First-principles data

According to GGA-PBEsol, WAlB3 (Cm) (keeping the CrAlB3 lattice) has an average nearest-neighbour interatomic distance of 1.903 angstrom and an average nearest-neighbor distance at the 11-coordinate W site of 2.291 angstrom.
According to rVV10, GeS2 (germanium disulphide) (Ibam) (keeping the SiS2 lattice) has a calculated minimum direct band gap of 1.628 eV.
At the r²SCAN level, fcc copper (under uniaxial strain of +1% in the [111] direction) shows an average volume per atom of 11.5 Å^3/atom. As measured, unstrained Cu (Fm-3m) has a volume of 11.79 Å³/atom (293 K, diffraction).
According to r²SCAN, CdMg4O5 (I-4m2) (ε_biax = -0.8% in the (001) plane) has a strain energy of 0.500 meV per atom and an avg. in-plane stress (+ = tension) of -0.730 GPa.